First-principles data

compound; space group; system; method; result; experimental value
hafnium silicate; I4_1/amd, tetragonal; [110] axis strained uniaxially by -1%; r2SCAN; atomic volume 10.7 Å³ per atom; unstrained HfSiO4 (I41/amd): volume = 10.73 Å³/atom (diffraction)
TlLi2AsCl6; R-3, rhombohedral; -; PBEsol; "hole effective mass m_h* harmonically averaged over directions 0.678 mₑ; modulus of rigidity (Hill average) 9.61 GPa; Young's modulus E in the Hill approximation 24.58 GPa; elastic stiffness constant C11 38.53 GPa; elastic stiffness constant C12 11.76 GPa"; -